r²SCAN+rVV10 gives PbS3Sn2 (space group I4/mmm, #139) a lowest optical vibration at Γ of -77 cm⁻¹ and a highest vibration at Γ, without the longitudinal shift of 195 cm⁻¹.
DFT-HSE06 gives Pb3MgZnTe5 (space group R3m) a calculated least direct gap of 1.72 eV.
DFT-PBEsol predicts that CRu2SiY (space group Cmcm, #63) has a formation energy of -0.65 eV/atom.
DFT-r2SCAN gives PSiTa (space group P4/nmm, #129) a net magnetic moment of 0.00 μB/atom.
DFT-r2SCAN gives CaMoO6Te (space group P-42_1m, #113) an electronic permittivity by r2SCAN of 4.18.
r²SCAN's bands with HSE06's correction to the gap (with spin-orbit coupling) gives CaO3Sn (space group R-3, #148) (temperature: 300, carriers: electrons, doping: 19) a calculated band gap with spin-orbit coupling of 4.79 eV. Experimentally, CaO3Sn (R-3) has a band gap of 4.4 eV (powder, optical absorption).
DFT-r2SCAN gives In2Sr (space group P6_3/mmc, #194) a share of sunlight that a flat surface absorbs of 40 %, a plasmonic quality −ε1/ε2 at 532 nm of 0.53, a reflectance at 532 nm of 68 %, a transmittance of daylight through a film 10 nm thick of 14 % and a contrast of the reflectance between polarisations at 532 nm of 12 points.
DFT-r2SCAN predicts that Cd5I2Te4 (space group Cm, #8) has a mean electron effective mass of 0.18 m_e.
DFT-PBEsol predicts that Sc2Mg5Sn2C (space group R-3m) has a formation energy of -0.30 eV/atom.
DFT-r2SCAN predicts that CaLa2Si2Te2 (space group P-3m1, #164) has a phonon-limited resistivity at 300 K along the best direction of 36.38 μΩ cm, a ratio of the highest to the lowest resistivity by direction of 31.18, a phonon-limited resistivity at 77 K by Ziman's formula in r2SCAN of 6.56 μΩ cm, a rise of the phonon-limited resistivity with temperature at 300 K in r2SCAN of 0.384 % per K, a Drude lifetime of the electrons at 300 K in r2SCAN of 8.0 fs and a plasma energy in r2SCAN of 3.37 eV.
optB86b-vdW gives BiITe (space group P-3m1, #164) a formation energy of -0.35 eV/atom. When BiITe (P3m1) is measured, the formation enthalpy is -82.58 kJ/mol (298 K, EMF data of Aliev and Babanly 2008).
DFT-HSE06 predicts that Cd(IO3)2 (space group Pca21) has a calculated least direct gap of 4.75 eV.